crystal & space group & functional & net spin moment [μB per atom] & expt. \\
\hline
NiPd₆Zn₅ & Cmmm & DFT-r2SCAN & 0.00 & - \\
CoNi & C2/m & DFT-r2SCAN & 1.29 & CoNi (alloy, Fm-3m): saturation moment per atom = 1.235 μB (magnetic induction) \\
V8Co & I4/mmm & DFT-r2SCAN & 0.05 & - \\
LaScRuO₆ & P312 & DFT-r2SCAN & 0.22 & - \\